{"compound": "Sc₂AsSe", "space_group": "P6₃/mmc", "method": "DFT-r2SCAN", "volume [Å³/atom]": 21}
{"compound": "perovskite KCoF3", "space_group": "Pm-3m", "method": "r2SCAN+U", "volume [Å³/atom]": 13, "experiment": "volume 13.49 Å³/atom (diffraction)"}
{"compound": "CuKSe", "space_group": "P6₃/mmc", "method": "DFT-r2SCAN", "volume [Å³/atom]": 24, "experiment": "volume 24.06 Å³/atom (diffraction)"}
{"compound": "FeMnCa₂O₅", "space_group": "Pnma", "method": "r2SCAN+U", "volume [Å³/atom]": 12}